Calculated properties

HSE06@PBE predicts that Mg2Cd2SeTe3 in Cm has a calculated direct gap Eg,dir of 1.968 eV. GFN1-xTB (tight binding) gives B5NP4 in Cm (uniaxial [010] strain of -2%) a me* of 0.62 m₀. PBE gives a sheet of ZnO an ionization energy of 4.6 eV. PBEsol+D3 gives CdI2-type magnesium dibromide a Voigt–Reuss–Hill shear modulus of 15.51 GPa, an isotropic Young's modulus in the Voigt–Reuss–Hill (VRH) scheme of 38.87 GPa, a C11 of 68.00 GPa, a C12 of 18.74 GPa and a C13 of 11.28 GPa. GLLB-SC gives rhombohedral BaTiO3 in R3m (+1.5% biaxial strain in the (0001) plane) a calculated energy gap of 4.5 eV. Experimentally, unstrained BaTiO3 (tetragonal, P4mm) has a band gap of 3.3 eV. LDA gives In2BP2As in P-3m1 a cell volume per atom of 17 Å^3/atom. HSE06@PBE gives M'-YTaO4 in P2/c (started as Pc) a calculated direct gap Eg,dir of 6.372 eV. Experiment gives YTaO4 (C2/c) a band gap of 5.0 eV (transmittance). AM05 predicts that Ag2Cu3NiSn2 in Pm (ε_biax = -2.4% in the (001) plane) has a density of states N(E) averaged over approximately EF ± 0.2 eV of 0.339 states/eV per atom. PBEsol gives HfTiRu2O8 in P2/m (uniaxial [100] strain of -1.2%) a cell volume per atom of 11 Å^3/atom. MACE-MPA-0 (machine-learned potential) gives MnFeB2 in P21/m (ε_biax = +0.5% in the (001) plane) a strain energy of 0.591 meV per atom and a mean biaxial stress (tension positive) of 2.424 GPa. PBEsol gives ordered Mg0.75Zn0.25Se in Pm-3m an E_form of -1.0 eV/atom. WC gives rubidium aluminate in Fd-3m a Hill-averaged Poisson ratio of 0.312, a polycrystalline longitudinal sound velocity of 6.375 km s⁻¹, a transverse elastic wave velocity in the polycrystal of 3.329 km s⁻¹ and a Debye temperature ΘD from the average sound velocity of 437.0 K. r²SCAN+D3(BJ) gives In3PAs2 in Imm2 a cell volume per atom of 27 Å^3/atom. PET-MAD-S 1.6 (machine-learned potential) predicts that HgPb in P-6m2 has a cell volume per atom of 28 Å^3/atom. LDA gives an ultrathin sheet of germanium(II) selenide an ionization energy of 4.4 eV. PBE predicts that L12 Ni3Pd in Pm-3m (NSP calculation) has a cell volume per atom of 12 Å^3/atom. LDA (VWN) predicts that ZnSnO2 in P4mm (remark: doubtful) has a harmonic mean of the directional hole effective masses of 1.047 m₀. PET-MAD-S 1.6 (machine-learned potential) predicts that Mg2Pb3S4Se in Imm2 (ε_biax = +1% in the (001) plane) has a cell volume per atom of 24 Å^3/atom. PBEsol predicts that Na3TaNb2O9 in Amm2 has a cell volume per atom of 12 Å^3/atom. MACE-MPA-0 (machine-learned potential) predicts that Zn3SeTe2 in I-4m2 (remark: without LO-TO splitting) has a top zone-centre optical mode of 194 1/cm. MACE-MPA-0+D3(BJ) (machine-learned potential) gives an ultrathin sheet of ordered W0.5Mo0.5S2 (ε_biax = +1% in plane) a lowest Γ-point phonon frequency excluding acoustic modes (imaginary reported as negative) of 128.1 1/cm. PBE gives aluminium nitride (at 9 GPa) (remark: without LO-TO splitting) a top zone-centre optical mode of 742 1/cm. In experiments on AlN (F-43m), the highest zone-centre phonon is 646 cm⁻¹ (film, infrared spectroscopic ellipsometry). PBE predicts that Lu4TiO4Se4 in C2/m has an E_form of -2.7 eV/atom. LDA (VWN) gives titanium disulphide in P-3m1 (ε_biax = +2.4% in the (0001) plane) a mean Fermi velocity ⟨vF⟩ of 2.979 10⁵ m/s.